An ultrathin sheet of CrISe in P2_1/m (1-layer) was studied in TM, where its m_h* (harmonic average over directions) equals 1.420 m0 and its maximum local spin moment equals 3.054 μB.

ordered InTe0.5S0.5 in Pmn2_1 was studied in AM05, where its m_h* (harmonic average over directions) equals 0.442 m0.

Within HSEsol, MgZnSe2 in Pmn21 (remark: doubtful) is found to have a m_h* (harmonic average over directions) of 0.389 m0.

Within DFT-PBEsol, AuInTe2 in I-42m is found to have a m_h* (harmonic average over directions) of 0.375 m0, a Hill shear modulus of 7.08 GPa, a Young's modulus E in the Hill approximation of 18.85 GPa, a C11 of 31.65 GPa and a C12 of 28.44 GPa.

Within AM05, AlGaHgSe2 in C2/m is found to have a m_h* (harmonic average over directions) of 0.338 m0.

Within rev-vdW-DF2, S4Se2Sn3 in Cm is found to have a m_h* (harmonic average over directions) of 0.652 m0 and an energy relative to the composition-weighted average of SnS2 and SnSe2 in their R-3m forms of 7.593 meV/atom.

Within DFT (LDA), HgMgPb2Se4 in I-42m is found to have a m_h* (harmonic average over directions) of 0.570 m0.

Bi2CaS4 in R-3m was studied in vdW-DF2, where its m_h* (harmonic average over directions) equals 0.945 m0.

Cd6S9SeTe2Zn6 in P31m was studied in DFT (r2SCAN), where its m_h* (harmonic average over directions) equals 0.345 m0 and its energy relative to the composition-weighted average of Cd2Zn2S3Se and Cd2Zn2S3Te in their P3m1 forms equals -1.519 meV/atom.

Within rev-vdW-DF2, indium monoselenide in Cmcm (remark: doubtful: the gap is so narrow that the bands may be inverted) is found to have a m_h* (harmonic average over directions) of 0.075 m0. Experiment gives InSe (3-layer polytype, R3m) a hole mass of 0.73 m_e (in the basal plane, photoluminescence of acceptor levels).

Within DFT (r2SCAN), CaCd2O4Sn in Pmm2 is found to have a m_h* (harmonic average over directions) of 1.431 m0.

Within DFT-PBEsol, Cd4O2Rb4S3Se in P1 is found to have a m_h* (harmonic average over directions) of 0.673 m0 and an energy relative to the composition-weighted average of Rb2Cd2OSe2 and Rb2Cd2OS2 in their C2/m forms of 1.638 meV/atom.

Within r2SCAN+D3(BJ), an ultrathin sheet of boron monoselenide in R3m (1-layer) is found to have a m_h* (harmonic average over directions) of 0.213 m0.

Within HISS+SOC, CsRbAg6TeS3 in Cm is found to have a m_h* (harmonic average over directions) of 0.721 m0 and an energy relative to the composition-weighted average of CsRbAg6Te4 and CsRbAg6S4 in their C2/m forms of 0.733 meV/atom.

Ca3Al2O6 in I4/mmm was studied in WC, where its m_h* (harmonic average over directions) equals 1.008 m0.

scandium oxychloride in Pmmn was studied in r2SCAN+rVV10 (remark: doubtful), where its m_h* (harmonic average over directions) equals 0.920 m0.

Within DFT-PBEsol, GeMg2O8Si2 in C2/m (remark: doubtful) is found to have a m_h* (harmonic average over directions) of 5.994 m0.

CdGa2HfO6 in P-3m1 was studied in DFT (LDA) (remark: doubtful), where its m_h* (harmonic average over directions) equals 1.668 m0.

Within hybrid DFT (HSE06), AlGa3O4 in C2 (remark: doubtful) is found to have a m_h* (harmonic average over directions) of 0.710 m0.

Within DFT-PBEsol, Cs2Rh2SSe3 in Cm is found to have a m_h* (harmonic average over directions) of 0.876 m0, a Hill shear modulus of 32.58 GPa, a Young's modulus E in the Hill approximation of 82.94 GPa, a Γ-point frequency of the computational cell's topmost phonon branch of 296.8 cm^-1, an energy relative to the composition-weighted average of CsRhSe2 and CsRhS2 in their R-3m forms of 6.937 meV/atom and a VRH Poisson's ratio of 0.273.

AgInP2Se6 in P-31c was studied in mBEEF, where its m_h* (harmonic average over directions) equals 0.968 m0.

Within DFT-PBEsol, AlGaSe3 in Cc is found to have a m_h* (harmonic average over directions) of 0.452 m0 and an energy relative to the composition-weighted average of Ga2Se3 and Al2Se3 in their I41md forms of 1.994 meV/atom.

Within DFT-PBEsol, RhYZn4 in F-43m is found to have a m_h* (harmonic average over directions) of 0.138 m0, a Hill shear modulus of 65.80 GPa, a Young's modulus E in the Hill approximation of 167.7 GPa, a C11 of 215.6 GPa, a C12 of 78.03 GPa and a C44 of 63.87 GPa.

Within DFT-PBEsol, BaO8P2Ti in P-3 is found to have a m_h* (harmonic average over directions) of 2.712 m0 and a median ħω of optical transitions of 8.586 eV.

Ba5Bi2O2 in C2/m was studied in N12 (remark: doubtful), where its m_h* (harmonic average over directions) equals 1.068 m0.

A sheet of HfZr2TiS8 in Pm (1 layer) was studied in rVV10, where its m_h* (harmonic average over directions) equals 0.246 m0.

AgGaMg2Se4 in I-42m was studied in SOGGA, where its m_h* (harmonic average over directions) equals 0.403 m0, its Hill shear modulus equals 15.51 GPa, its Young's modulus E in the Hill approximation equals 42.48 GPa, its C11 equals 68.33 GPa, its C12 equals 50.05 GPa and its C13 equals 47.59 GPa.

Within r2SCAN+rVV10, an ultrathin sheet of Hf2S4Se2Zr in Cm (2-layer slab) is found to have a m_h* (harmonic average over directions) of 0.239 m0.

An ultrathin sheet of silicon phosphide in R3m (1-layer) was studied in r2SCAN+D3(BJ), where its m_h* (harmonic average over directions) equals 2.792 m0.

AsSSi in P-1 was studied in r2SCAN+D3(BJ), where its m_h* (harmonic average over directions) equals 1.250 m0.

GaHf2Ni2Sb in I-42d was studied in DFT-PBEsol, where its m_h* (harmonic average over directions) equals 0.589 m0.

An ultrathin sheet of ordered W0.2Mo0.8Se2 in Cm (1-layer) was studied in r2SCAN+D3(BJ), where its m_h* (harmonic average over directions) equals 0.562 m0.